{"formula": "Pd5Ag3", "sg": "Amm2", "xc": "DFT-HSE06", "theoretical electronic band gap [eV]": 0.00}
{"formula": "monoclinic MgRuO4", "sg": "No. 13", "xc": "DFT-PBEsol", "theoretical electronic band gap [eV]": 0.00}
{"formula": "BiSBr", "sg": "P21/m", "case": "sheet, 3 layers", "xc": "r2SCAN+D3(BJ)", "theoretical electronic band gap [eV]": 1.79, "expt.": "bulk BiSBr (Pnma): optical gap = 1.96 eV (optical absorption)"}
{"formula": "triclinic MgHgZn2Te2Se2", "sg": "No. 1", "xc": "DD-RSH-CAM", "theoretical electronic band gap [eV]": 1.97}
{"formula": "Nb5Mo4", "sg": "P-3m1", "case": "(0001) surface, 8.3 Å film", "xc": "DFT-PBEsol", "theoretical electronic band gap [eV]": 0.00}
{"formula": "rhombohedral RbTlI2", "sg": "No. 166", "xc": "M08-SO", "theoretical electronic band gap [eV]": 5.40}
{"formula": "orthorhombic Ge3O4", "sg": "No. 55", "case": "(010) surface plane, 12.5 Å film", "xc": "DFT-HSE06", "theoretical electronic band gap [eV]": 2.66}
{"formula": "orthorhombic La4Pt2AuPb", "sg": "No. 25", "xc": "DFT-HSE06", "theoretical electronic band gap [eV]": 0.00}
{"formula": "orthorhombic Ti2VO6", "sg": "No. 58", "case": "(100) surface plane, 7.0 Å film", "xc": "DFT-PBEsol", "theoretical electronic band gap [eV]": 0.00}
{"formula": "LiO", "sg": "Pnma", "case": "(110) surface, 7.9 Å film", "xc": "DFT-r2SCAN", "theoretical electronic band gap [eV]": 2.67, "expt.": "bulk LiO (P63/mmc): optical gap = 3.0 eV (powder, 295 K, UV/Vis diffuse reflectance)"}
{"formula": "triclinic TiV7O16", "sg": "No. 1", "xc": "DFT-PBEsol", "theoretical electronic band gap [eV]": 0.00}
{"formula": "monoclinic K2Li2HfSe4", "sg": "No. 12", "case": "(010) surface plane, 8.0 Å film", "xc": "N12-SX", "theoretical electronic band gap [eV]": 2.60}